Computed values

| crystal | space group | system | method | remark | result | experiment |
|---|---|---|---|---|---|---|
| hexagonal Zr2Mo3Ir | P6_3/mmc | - | PET-OMAD-S (machine-learned potential) | - | bulk modulus K 195 GPa | - |
| β-Mn-type Mo3Al2C | - | W_Mo defect, site fraction 1/12 | HSE06 | doubtful: the cell isn't fully relaxed | mean density of states in a window of roughly ±0.4 eV centred on E_F 0.453 states/eV per atom | - |
| wurtzite zinc monosulfide | P6_3mc | Cr_Zn defect, 5.56% Cr doping | optB88-vdW | - | net μ_spin per cell 4 μB; largest local spin magnetic moment μ_spin 3.730 μB | - |
| monoclinic PdPt9Al6 | Cm | middle dopant–dopant configuration | PBEsol | - | mean density of states in a window of roughly ±0.4 eV centred on E_F 0.296 states/eV per atom; pair interaction energy (negative = attractive) 0.005 eV | - |
| ilmenite nickel titanium trioxide | - | Ir_Ni defect, site fraction 1/8 | r2SCAN | - | substitutional energy 3.23 eV | - |
| orthorhombic BaP2O4H4 | Ccce | V_H⁰ defect, 44-atom supercell | r²SCAN+D3(BJ) | - | average outward breathing displacement of the defect's nearest neighbours -0.083 Å; maximum displacement of a host atom from its unrelaxed position 0.163 Å | - |
| NiTi2O5 | Cmcm | - | rigid-ion Morse (force field) | doubtful: it relaxed to a cell whose proportions differ from the given one's by over 8%; without LO-TO splitting | top zone-centre optical mode 870 cm^-1 | - |
| M-type gadolinium orthotantalate | C2/c | Rh_Ta defect, site fraction 1/4 | r2SCAN | doubtful: it includes the strain energy of another functional's geometry | substitutional energy 9.73 eV | - |
| (100) orthorhombic Pd3Au3Cu2 surface | Immm | 7.8 Å slab | PBEsol | - | surface energy γ 1.71 J m⁻² | - |
| cubic CrMnRuAs | F-43m | - | PBEsol | doubtful | minimum optical phonon frequency ω_min at the Γ point (imaginary modes negative) 200.2 cm^-1 | - |
| skutterudite YRu4P12 | - | Sb_P defect, site fraction 1/24 | PBEsol | doubtful: the average over energy may be far from the value at the Fermi level itself, and can even change the other way | mean density of states in a window of roughly ±0.4 eV centred on E_F 0.169 states/eV per atom | - |
| orthorhombic Cs3ReO5 | Cmcm | N_O defect (site 3 of 3), site fraction 1/20 | HSE06 | - | change in cell volume per atom 0.729 % | - |
| RuIrCo3 | Imm2 | (010) surface, 7.1 Å film | HISS | doubtful: it includes the strain energy of another functional's geometry | surface energy γ 1.26 J m⁻² | - |
| rhombohedral Na4RuH6 | R-3c | Re_Ru defect, site fraction 1/4 | PBEsol | - | net μ_spin per cell 1 μB; largest local spin magnetic moment μ_spin 0.407 μB | - |
| SrMgRh4 | F-43m | neutral Sr vacancy, 24-atom cell, from the pure elements | mBEEF | doubtful: it includes the strain energy of another functional's geometry | formation energy E_f 2.23 eV | - |
| trigonal Ba3Fe2AlO9 | P-3m1 | Sr_Ba defect (site 2 of 2), site fraction 1/9 | r2SCAN | doubtful: the cells may differ in a second way, such as a distortion that only some of them made, so their differences needn't come from the stated change | substitutional energy -0.64 eV | - |
| tungstenite (tungsten(IV) sulfide) | P6_3/mmc | - | r²SCAN+rVV10 | - | orientationally averaged effective hole mass (harmonic average) 0.639 m0 | WS2 (single layer, P63/mmc): hole mass = 0.4 m_e (monolayer, film, 110 K, ARPES) |
| (10-10) trigonal CaLa2Te3 surface | P-3m1 | 7.8 Å slab | PBEsol | - | workfunction 3.09 eV | - |
| tetragonal Al3PAs2 | I-4m2 | - | HSE06 | - | calculated largest energy gap near the Fermi level 2.126 eV; calculated gap between the highest occupied and lowest unoccupied levels 2.126 eV | - |
| Fe2AlSi | Pm-3m | neutral Fe-on-Al antisite (8-fold site), 32-atom cell | TM | - | mean density of states in a window of roughly ±0.4 eV centred on E_F 0.762 states/eV per atom; DOS spin polarization near E_F 1.48 %; net μ_spin per cell 2.566 μB; largest local spin magnetic moment μ_spin 2.209 μB | - |
| orthorhombic Pb2CdSeTe2 | Imm2 | - | HSE06 | doubtful: it includes the strain energy of another functional's geometry | formation enthalpy -0.47 eV atom⁻¹ | - |
| (110) orthorhombic NiO2F surface | C222_1 | 4.0 Å slab | PBEsol | - | calculated band-gap energy 0.00 eV | - |
| tetragonal CaRuRhC2 | I-4m2 | - | PBEsol | - | mean density of states in a window of roughly ±0.4 eV centred on E_F 0.347 states/eV per atom | - |
| (100) tetragonal SrIrCoSi2 surface | I-4m2 | 4.0 Å slab | r2SCAN | - | surface energy γ 1.70 J m⁻² | - |
| rhombohedral Ca4LaY3Te8 | R-3m | S_Te defect (next to 3 Ca, 1 La and 2 Y), site fraction 1/16 | r2SCAN | - | substitutional energy -0.88 eV | - |
| tetragonal Ba2ZnAl7 | P-4m2 | Sr_Ba defect, site fraction 1/8 | PET-OMAD-S (machine-learned potential) | - | substitutional energy 0.01 eV | - |
| (11-20) rhombohedral Ba2NiZn surface | R3m | 8.7 Å slab | r²SCAN+rVV10 | - | workfunction 2.53 eV | - |
| Bi2Sb2SeTe5 | P2/m | - | r²SCAN+D4 | - | lowest photon energy hν with α ≥ 10 μm⁻¹ 1.141 eV; reflectance (589 nm) 61.76 %; refractive index at 589 nm 5.791; refractive index at 193 nm 1.109; k at 193 nm 1.125 | - |
| monoclinic FrK2Ag2AuBi2 | C2/m | - | r2SCAN | - | effective mass of electrons 0.23 m0 | - |
| orthorhombic Sr2SnO4 (distrontium stannate) | Cmce | - | MACE-MPA-0 (machine-learned potential) | - | formation enthalpy -2.54 eV atom⁻¹ | - |
| tetragonal Co8NiB2Si4 | I-42m | Co_B⁰ defect, supercell size: 30 atoms, reference: pure elements | r2SCAN | doubtful | formation energy E_f 1.79 eV | - |
| Li2PtBr6 | P-31m | sheet, 2 layers | HSE06+D3 | - | ionization energy 7.88 eV | - |